Calculated properties

With PET-OMat-S (machine-learned potential), we obtain for Sc2Ta2Al3GaSi4 (C2) a cell volume per atom of 16.5 Å^3/atom. With PBE+D3(BJ), we obtain for SnSSe (C2/m, monoclinic) a mass density of 5.280 g/cm³, an average distance from each atom to its closest neighbor of 2.629 angstrom, a unit-cell parameter a of 13.48 angstrom, a unit-cell parameter b of 3.758 angstrom, a c-axis length of 6.492 angstrom and an angle β between the conventional lattice vectors a and c of 118.5 °. Calculations on WMoP3Bi (Cm, monoclinic) with LDA yield a density of states N(E) averaged over approximately E_F ± 0.2 eV of 0.206 states/eV per atom. Calculations on ordered In0.5Ga0.5S (Pmn21, orthorhombic) with PBEsol yield a directionally averaged hole effective mass (harmonic mean) of 0.436 m_0, an arithmetic mean of the Voigt and Reuss shear moduli of 25.54 GPa, a Young's modulus E in the Hill approximation of 61.92 GPa, a Poisson's ratio (Voigt–Reuss–Hill average) of 0.212 and a v_L (polycrystal) of 3.796 km/s. With LAK, we obtain for ordered Ge0.5Si0.5O2 (Pmma, orthorhombic) (remark: doubtful: it includes the strain energy of another functional's geometry) an E_f of -2.32 eV atom⁻¹. Calculations on NbWMo2Se8 (P-6m2, hexagonal) with rev-vdW-DF2 yield a cell volume per atom of 20.9 Å^3/atom. As measured, unstrained LaSb (NaCl type, Fm-3m) has a band gap of 0 eV (a metal, no gap). With PBE, we obtain for LaSb (lanthanum antimonide) (Fm-3m, cubic) (with the lattice vectors of ErSb) a computed E_gap of 0.00 eV. Calculations on WMoCuAl5 (P4/mmm, tetragonal) with EAM (force field) yield a frequency of the lowest Γ-point optical mode (negative values denote imaginary frequencies) of 78.60 cm^-1. In experiments on unstrained NiFe (tetrataenite, P4/mmm), a = 2.533, c = 3.582 Å (X-ray diffraction) and the density is 8.275 g/cm³ (calculated from cell). With PBEsol, we obtain for L10 NiFe (P4/mmm) (+0.5% uniaxial strain along [100]) a c-axis length of 3.524 angstrom, a mass density of 8.820 g/cm³, an average distance from each atom to its closest neighbor of 2.468 angstrom, a d_min(Ni–first shell) of 2.468 angstrom and a distance from Ni to its farthest first-shell neighbor of 2.483 angstrom. Calculations on CaGa2 (P6/mmm) (started as P-3m1) with PBE yield a DOS(E_F) of 0.460 states/eV per atom and an average v_F of 6.971 10⁵ m/s. With PET-OMat-S (machine-learned potential), we obtain for ZrWGe2Si2 (C2) a cell volume per atom of 15.9 Å^3/atom. With SevenNet-l3i5 (machine-learned potential), we obtain for BaPbRu2O6 (P4/mmm, tetragonal) an E_f of -1.30 eV atom⁻¹. Calculations on RbNiFeAs2 (I-4m2) with PBEsol yield a density of states N(E) averaged over approximately E_F ± 0.2 eV of 0.519 states/eV per atom. With PBE+U, we obtain for LiEuGdTe3 (Pnma, orthorhombic) a unit-cell parameter a of 11.61 angstrom, a unit-cell parameter b of 4.458 angstrom and a c-axis length of 14.58 angstrom. With PBEsol+D3, we obtain for BSbO4 (P3121, trigonal) a cell volume per atom of 11.0 Å^3/atom. With PBE, we obtain for InGa5As3Sb3 (Cm, monoclinic) (remark: doubtful: it includes the strain energy of another functional's geometry) an E_f of -0.20 eV atom⁻¹. With LDA, we obtain for AuCuO (Cmme, orthorhombic) (with the lattice vectors of InCuO) a computed E_gap of 0.00 eV. With PBE+D3(BJ), we obtain for NiAs-type AuSn a density of states N(E) averaged over approximately E_F ± 0.2 eV of 0.324 states/eV per atom and an average v_F of 11.39 10⁵ m/s. With PBE, we obtain for ZnAl2 (P-3m1, trigonal) (-3% biaxial strain parallel to (0001)) a unit-cell parameter a of 2.741 angstrom, an average distance from each atom to its closest neighbor of 2.741 angstrom and a d_min(Zn–first shell) of 2.741 angstrom. With revPBE, we obtain for ordered AlAs0.5Sb0.5 (P3m1, trigonal) (remark: without LO-TO splitting) a highest Γ-point phonon frequency of 340 cm^-1. Experimentally, Cs2S (Pnma) has a density of 4.19 g/cm³ (direct density measurement). With PBE, we obtain for Cs2S (cesium sulfide) (Fm-3m, cubic) a mass density of 3.551 g/cm³, an average distance from each atom to its closest neighbor of 3.563 angstrom, a unit-cell parameter a of 8.228 angstrom and a Cs-site bond length averaged over the 4 nearest neighbours of 3.563 angstrom. As measured, PtAl2 (Fm-3m) has a volume of 17.20 Å³/atom (diffraction). Calculations on fluorite-type platinum dialuminide (Fm-3m, cubic) with MS2 yield a cell volume per atom of 17.1 Å^3/atom. Calculations on ordered Zr0.5Ti0.5Si (Pmn21, orthorhombic) (+1.5% axial strain in the [100] direction) with PBE yield a density of states N(E) averaged over approximately E_F ± 0.2 eV of 0.301 states/eV per atom, a strain energy E_s of 2.054 meV/atom and an applied uniaxial stress (σ > 0 for tension) of 2.795 GPa. Calculations on HfTi3Nb2N6 (P3m1) (at 6 GPa) with PBEsol yield a cell volume per atom of 9.9 Å^3/atom. In the lab, ZrMn2 (P63/mmc) shows a formation enthalpy of -74.1 kJ/mol (powder, high-temperature direct synthesis calorimetry). With LDA, we obtain for C14 ZrMn2 (remark: doubtful) an E_f of -0.23 eV atom⁻¹. Calculations on MgLaYO4 (I4mm, tetragonal) with MACE-MPA-0 (machine-learned potential) (remark: without LO-TO splitting) yield a highest Γ-point phonon frequency of 732 cm^-1. Calculations on InBAs2 (P3m1, trigonal) with RPBE yield a density of states N(E) averaged over approximately E_F ± 0.2 eV of 0.146 states/eV per atom. With PBE, we obtain for ordered AgTa0.5Nb0.5O3 (P4/mmm, tetragonal) (with the lattice vectors of K2TaNbO6) an average distance from each atom to its closest neighbor of 2.179 angstrom and an Ag-site bond length averaged over the 12 nearest neighbours of 2.846 angstrom. With SCAN, we obtain for Al5P4As (I-4) (-2.4% uniaxial strain along [001]) a computed smallest direct gap of 2.441 eV. Calculations on ordered Ga0.5Al0.5As (P3m1, trigonal) with LDA yield a computed E_gap of 0.74 eV. Calculations on ordered Cd0.5Hg0.5S0.25Te0.75 (Pm, monoclinic) (ε_biax = +2.4% in the (100) plane, all other strains zero) with PW91 yield a strain energy E_s of 10.23 meV/atom and an average in-plane stress (tensile positive) of 1.924 GPa. With MACE-MPA-0 (machine-learned potential), we obtain for tetragonal lanthanum dicarbide (I4/mmm, tetragonal) (+0.8% axial strain in the [001] direction) a strain energy E_s of 1.153 meV/atom and an applied uniaxial stress (σ > 0 for tension) of 2.661 GPa.